Calculated properties

Mg₄CuGaO₆ (magnesium copper gallium oxide) (P2/m); DFT (PBEsol) (remark: doubtful); mean high-frequency relative permittivity: 4.280; n∞ (orientational average): 2.069
arsenious sulfide, 2D form, -1% uniaxial strain in its plane, at right angles to a shortest lattice vector; PET-MAD-S 1.6 (machine-learned potential); strain-induced change in total energy: 0.147 meV/atom; uniaxial membrane stress (negative in compression): -0.098 N/m
HfNb3Ge4 (Pmmn); MACE-MPA-0 (machine-learned potential); lowest q = 0 optical phonon frequency ν_opt (minus sign if imaginary): -53.64 cm^-1
Ba₂ZrTiO₆ (barium zirconium titanium oxide) (P4/mmm); GW (G₀W₀@PBE); calculated Eg^dir: 3.775 eV
SnZrGeSi₃N₈ (R3m), +2.4% uniaxial strain along [0001], other dimensions held; DFT (r2SCAN); electron band mass: 0.18 m_e
Sn2RuTaO6 (Fm-3m); DFT (PBE); maximum local spin moment: 0.658 μ_B; density of states N(E) averaged over approximately EF ± 0.2 eV: 0.315 states/eV per atom; spin polarization P close to the Fermi level: -68.45 %
MgCdPb₂O₄ (magnesium cadmium lead oxide) (Pm); DFT (PBE); electron band mass: 0.60 m_e
Ga₂Cd₃SnO₈ (gallium cadmium tin oxide) (Cm), on the lattice of Sc2Cd3SnO8; DFT (r2SCAN); mean nearest-neighbor separation: 2.068 Å; average nearest-neighbor distance at the 6-coordinate Ga site: 2.170 Å
Hf2SnSiO8 (I-4m2), +1.5% biaxial strain in the (100) plane; MACE-MPA-0+D3(BJ) (machine-learned potential); strain-induced change in total energy: 6.270 meV/atom; direction-averaged in-plane stress σip (positive for tension): 5.224 GPa
WMo3N4 (Cmce); LDA (VWN) (remark: doubtful: the cells may differ in a second way, such as a distortion that only some of them made, so their differences needn't come from the stated change); density of states N(E) averaged over approximately EF ± 0.4 eV: 0.472 states/eV per atom
Pd₃Au₃Sn₂ intermetallic (Pmm2); SevenNet-l3i5 (machine-learned potential); formation energy per atom: -0.28 eV/atom
gallium monosulfide (P6₃/mmc), started as NiAs type; MS2 (remark: doubtful: it includes the strain energy of another functional's geometry); ΔE (vs. P-6m2 phase): 308.6 meV/atom
Sn5Ge3Pb2 (Cm); PET-MAD-S 1.6 (machine-learned potential); Voigt–Reuss–Hill shear modulus: 19.68 GPa; Young's modulus E in the Hill approximation: 51.30 GPa; isotropic Poisson ratio (VRH): 0.304; aggregate compressional wave velocity VP: 3.350 km s⁻¹; aggregate shear-wave velocity VS: 1.779 km s⁻¹; Debye temperature from elastic constants: 185.0 K
GaB12C2 (R-3m); DFT (PBEsol); length of lattice vector a: 5.628 Å; c-axis lattice parameter: 12.78 Å; crystallographic density Dx: 3.176 g cm⁻³; mean nearest-neighbor separation: 1.685 Å; smallest first-neighbour distance of boron: 1.586 Å; maximum distance from B to its first-shell neighbors: 1.881 Å
Al₄AsSb₃ (P-43m); DFT (PBE); formation energy per atom: -0.25 eV/atom
3R-moly disulfide; GFN1-xTB (tight binding) (remark: doubtful: it relaxed to a cell whose proportions differ from the given one's by over 8%); bulk modulus B0: 53 GPa; vs observed: bulk modulus 49 GPa (3-layer polytype, powder, 300 K, synchrotron X-ray diffraction)
ScIn₃N₄ (scandium indium nitride) (Pm-3m); DFT (PBEsol); length of lattice vector a: 4.613 Å; crystallographic density Dx: 7.534 g cm⁻³; mean nearest-neighbor separation: 2.307 Å; smallest first-neighbour distance of nitrogen: 2.307 Å; maximum distance from N to its first-shell neighbors: 2.307 Å
CdFeNbO₅ (cadmium iron niobium oxide) (C2/c); PBE+U; volume: 13.7 Å³ per atom
zinc-blende GaP (F-43m); MS2; calculated Eg^dir: 2.264 eV; vs observed: smallest direct gap 2.78 eV (zincblende, 300 K, at zone centre)
CuGeSb₂S₅ (P3m1), +1% biaxial strain in the (0001) plane; DFT-LDA; density of states N(E) averaged over approximately EF ± 0.2 eV: 0.471 states/eV per atom; strain-induced change in total energy: 1.484 meV/atom; direction-averaged in-plane stress σip (positive for tension): 1.165 GPa
CuVCl₂F (C2/m); revTPSS; maximum local spin moment: 2.508 μ_B
B1 magnesium selenide; GLLB-SC; electron band mass: 0.33 m_e
LiMnPO4 (Pnma), -3% uniaxial strain along [001]; DFT (PBEsol) (remark: not the ground state); maximum distance from O to its first-shell neighbors: 1.564 Å; average Poisson strain: 0.733 %
D019 SnFe₃, +0.5% biaxial strain in the (0001) plane; DFT (PBE); net magnetization: 1.74 μB per atom; vs observed: unstrained SnFe3 (P63/mmc): saturation moment per atom 1.7 μB (single crystal, 2 K, SQUID magnetometry)